- ε-Au3In (100), 9.4-Å-thick slab: PBEsol density of states within about 0.2 eV of the Fermi level 0.410 states/eV per atom
- Pb4Te3S in Pm-3m: LDA (remark: doubtful: the cell and its end members may not have kept one structure) energy of mixing from PbS and PbTe in the Fm-3m structure 61.50 meV/atom
- KPb in P4/mmm: r2SCAN volume 34.7 Å³/atom; vs lab value: KPb (I41/acd): volume 39.21 Å³/atom (diffraction)
- Cu in Fm-3m, neutral hydrogen at an interstitial site (H_{i}), 27-atom supercell, elemental reference states: PBEsol (remark: doubtful: it includes the strain energy of another functional's geometry) defect formation energy 0.02 eV
- TaMnB4 in R3m, neutral Ta-on-Mn antisite, under +1% of biaxial strain in the (0001) plane, 24-atom cell, from the pure elements: PET-OMat-S (machine-learned potential) defect formation energy 0.17 eV
- rock-salt MgSe (001) in Fm-3m, 16.3-Å-thick slab: r2SCAN mean distance to the nearest neighbour 2.689 Å, distance between the film's outermost nuclei 13.86 Å, shortest distance between two atoms 2.613 Å
- PtNiAlAs in Pmn21: PBE energy of formation -0.50 eV/atom
- HfTi2C3 in P-3m1, sodium dopant on a hafnium site (Na_{Hf}), 1-in-4 replacement: TPSS density of states within about 0.4 eV of the Fermi level 0.274 states/eV per atom
- GeZrO4 (100) in Cmmm, 13.2-Å-thick slab: PBE mean distance to the nearest neighbour 1.928 Å, distance between the film's outermost nuclei 12.76 Å, shortest distance between two atoms 1.811 Å
- NaSr2O6Cl in Fm-3m, neutral sodium-site vacancy (V_{Na}), 40-atom host supercell: PBEsol mean outward shift of the defect site's first shell of neighbours 0.011 Å, largest shift of a host atom 0.075 Å
- bronze-phase TiO2 (110), 7.2-Å-thick slab: HSEsol calculated band gap 4.35 eV; vs lab value: TiO2 (TiO2 (B), C2/m): band gap 3.0 eV (n-type)
- B20 CoGe in P2_13, neutral germanium-site vacancy (V_{Ge}), 32-atom host supercell: PBE net spin moment of the cell 4.003 μB, largest spin moment on one atom 0.468 μB
- TiGe2O6 (001) in C2, 11.6-Å-thick slab: PBEsol ionization energy 8.35 eV
- L12 Fe3Pt in Pm-3m, (111) surface, 8.5 Å film: PBE (remark: doubtful) density of states within about 0.2 eV of the Fermi level 1.208 states/eV per atom
- Sr3HfTi2O9 in P-3m1: r2SCAN lattice constant a 5.620 Å, lattice constant c 6.897 Å
- Ga3AlAs4 in Pm, neutral gallium-site vacancy (V_{Ga}) (site 5 of 6), 32-atom supercell, elemental reference states: PBEsol (remark: doubtful) defect formation energy 3.15 eV
- MgZn2O3 in P3m1, Ga substituting for Zn (site 1 of 2), 1 in 8: SevenNet-0 (machine-learned potential) substitution energy -0.01 eV
- TaMoSe4 in Pmmn, 2D form, N = 3 layers: LDA density of states within about 0.2 eV of the Fermi level 0.588 states/eV per atom
- Na2Si2Se5 in Cmcm, neutral H interstitial, 36-atom cell: PBEsol largest shift of a host atom 0.183 Å
- Bi3AsSe6 in Cm: MACE-MPA-0+D3(BJ) (machine-learned potential) bulk modulus 35 GPa
- HfPdSi, (001) surface slab, ~11 Å thick, outermost Si replaced by Ni: PBEsol work function 3.76 eV
- LiSbTe2 (11-20) in R-3m, 4.3-Å-thick slab: PET-OMAD-S (machine-learned potential) surface energy 0.22 J/m2
- NiCu2 in Immm, (010) surface, 8.8 Å film: PBE (remark: doubtful: it includes the strain energy of another functional's geometry) surface energy 1.72 J/m2
- Ag3HgLi12 in Pm-3m: PBE+D3 (remark: doubtful: it includes the strain energy of another functional's geometry) energy of mixing from HgLi3 and AgLi3 in the Fm-3m structure 2.218 meV/atom